Calculated properties

We ran r2SCAN on Ac2Rh3Zn [#166] and found that its crystallographic density D_x is 11.33 g/cm^3, its signed distance to the hull of all other phases (positive above) is 55 meV per atom, its cohesive energy of the solid is 4.75 eV atom⁻¹ and its Fermi-level density of states is 0.50 per eV per atom.
We ran r2SCAN+rVV10 on LaZnSb2 [#129] and found that its magnetic moment per atom is 0.0 Bohr magnetons per atom.
When ScTe [#194] is calculated with PBEsol, the ρ_max/ρ_min over crystal directions is 2.01, the smallest principal value of the phonon-limited resistivity tensor at 300 K is 54.16 μΩ-cm, the line resistivity at 8 nm linewidth and 300 K (square cross-section) is 80.2 μΩ-cm, the electron momentum relaxation time at 300 K (Drude model) is 14.2 fs, the unscreened plasma energy ħω_p calculated with the PBEsol functional is 2.30 eV and the resistivity due to phonon scattering at 77 K, calculated with Ziman's formula is 10.94 μΩ-cm.
We ran r2SCAN+rVV10 on Nb10O23I4 [Cmm2] and found that its formation energy per atom is -2.6 eV atom⁻¹.
We ran r2SCAN on Ba2InSbO6 [#225] (remark: without LO-TO splitting) and found that its maximum zone-center phonon frequency (no LO-TO splitting) is 750 cm⁻¹.
When TmPd2Si2 [I4/mmm] is calculated with PBEsol, at 300 K with vibrations, the PBEsol volume at 300 K including vibrational effects is 16.54 Å³ per atom.
When ZrTi2S6 [#148] is calculated with derived from perturbation theory for the dielectric response (r2SCAN), the greatest of the three principal refractive indices is 3.86 and the largest principal component of the Born dynamical charge on zirconium is 7.47 e.
We ran r2SCAN+rVV10 on Li2BaGeSe4 [#121] and found that its crystallographic density D_x is 4.41 g/cm^3, its signed distance to the hull of all other phases (positive above) is -27 meV per atom and its cohesive energy of the solid is 3.88 eV atom⁻¹. In experiments on it, the density is 4.431 g/cm³ (tetragonal, calculated from X-ray cell).
We ran r2SCAN+rVV10 on KGaHF3 [#100] and found that its magnetic moment per atom is 0.0 Bohr magnetons per atom.
When YNiTe4 [P4/nmm] is calculated with r2SCAN+rVV10, the crystallographic density D_x is 6.43 g/cm^3, the signed distance to the hull of all other phases (positive above) is 108 meV per atom, the cohesive energy of the solid is 3.93 eV atom⁻¹ and the Fermi-level density of states is 0.33 per eV per atom.
When RbLiTiO3 [#63] is calculated with PBEsol, the formation energy per atom is -2.6 eV atom⁻¹.
When ScAg2 [I4/mmm] is calculated with phonons alone in r2SCAN, at 300 K, the mean free path of conduction electrons at 300 K with the r2SCAN meta-GGA is 19.0 nm.
We ran G0W0 from r2SCAN on Cs3BAs2 [#15] and found that its calculated E_g,dir − E_g (G0W0, no excitonic effects) is 0.14 eV.
We ran r2SCAN+rVV10 on CsHgCl3 [P4/mmm] and found that its magnetic moment per atom is 0.0 Bohr magnetons per atom.
We ran r2SCAN+rVV10 on K2Zn2TeS4 [C2/m] and found that its average volume per atom is 26 Å³ per atom.
We ran r2SCAN+rVV10 on CaAuAs [#216] and found that its formation energy per atom is -0.8 eV atom⁻¹.
We ran r2SCAN+rVV10 on cubic Na3SbSe4 [I-43m] and found that its formation energy per atom is -0.9 eV atom⁻¹.
When L12 LuGa3 is calculated with r2SCAN, the formation energy per atom is -0.5 eV atom⁻¹. In experiments on it, the formation enthalpy is -209 kJ/mol (high-temperature direct synthesis calorimetry).
When Cs2PbHgBr6 [Fm-3m] is calculated with r2SCAN+rVV10, the formation energy per atom is -1.3 eV atom⁻¹.
We ran r2SCAN+rVV10 on Li3MgF2 [#166] and found that its solar absorptance α_s (flat surface) is 41 %, its −ε′/ε″ (633 nm) is 1.34 and its power reflection coefficient at 633 nm is 56 %.
When ScTaS4 [P2/c] is calculated with r2SCAN+rVV10, the calculated band gap E_g is 1.1 eV.
We ran r2SCAN+rVV10 on NaNbOF4 [#9] and found that its calculated E_P at the smallest direct gap is 0.07 eV.
When VNiP [#62] is calculated with r2SCAN, the average volume per atom is 12 Å³ per atom.
We ran r2SCAN on Ta2CSe2 [#164] and found that its hyperbolic bandwidth is 0.13 eV, its C*_ab is 10, its CIELAB L* is 65, its CIELAB a* is 10, its b* value is 2 and its smallest eigenvalue of the plasma frequency tensor is 0.70 eV.
When Ga4P3SCl [#29] is calculated with r2SCAN+D4 (remark: or more), the hole effective mass in the heaviest direction is 50 m₀.
We ran r2SCAN+U on MnF4 [P4332] (temperature: 300) and found that its Γ_4ph/Γ_total of heat-carrying phonons at 300 K (r2SCAN+U, BTE) is 18 % and its thermal-conductivity-weighted median phonon mean free path Λ_50 at 300 K (Boltzmann transport, r2SCAN with Hubbard U) is 44.1 nm.
We ran r2SCAN on NaTl4 [#139] and found that its crystallographic density D_x is 8.45 g/cm^3, its cohesive energy of the solid is 1.86 eV atom⁻¹ and its Fermi-level density of states is 0.432 per eV per atom.
When Li2Sb [#190] is calculated with r2SCAN, the hyperbolic bandwidth is 0.30 eV, the C*_ab is 1, the CIELAB L* is 70, the CIELAB a* is 0.00, the b* value is 1 and the smallest eigenvalue of the plasma frequency tensor is 0.55 eV.
When LiSrAs [#62] is calculated with r2SCAN+rVV10, the CBM effective mass is 0.48 m₀.
When Nb4N5 [#87] is calculated with r2SCAN, the hyperbolic bandwidth is 0.69 eV, the C*_ab is 20, the CIELAB L* is 82, the CIELAB a* is -1, the b* value is 20 and the smallest eigenvalue of the plasma frequency tensor is 2.90 eV.
We ran a Pourbaix diagram (r2SCAN+rVV10, with tabulated energies of ions and oxides) on LiB3O5 [I-42d] (pH: 7) and found that its energy above the Pourbaix hull at pH = 7 and E = 1.23 V is 0.21 eV atom⁻¹, its mole fraction of constituent elements other than O and H leached or evolved as gas at 1.23 V, pH 7 is 100 % and its Pilling–Bedworth ratio for the O-containing solids formed at pH 7 and 1.23 V is 0.0.
When YP2O6F [I212121] is calculated with r2SCAN, the formation energy per atom is -2.9 eV atom⁻¹.